InGa4PAs4 (R3m), -0.75% biaxial strain in the (0001) plane by DD-RSH-CAM -> calculated smallest direct gap 0.930 eV
PbTi2SnO6 (Amm2, #38), +3.6% isotropic strain within the (001) plane by hybrid DFT (HSE06) -> calculated smallest direct gap 2.185 eV
Ga2Te5 (I4/m, #87), +2.25% strain applied along the [100] axis by hybrid DFT (HSE06) -> calculated smallest direct gap 1.763 eV, energy difference ΔE with respect to the unstrained lattice 1.691 meV/atom, σ_uniaxial (tensile > 0) 0.713 GPa; vs expt.: Ga2Te5 (I4/m): smallest direct gap = 1.36 eV (film, optical absorption corrected for scattering)
MgGeN2 (I-42d, #122) by DFT (PBEsol) -> calculated smallest direct gap 2.595 eV; vs expt.: MgGeN2 (Pna21): band gap = 4.28 eV (film, optical transmittance)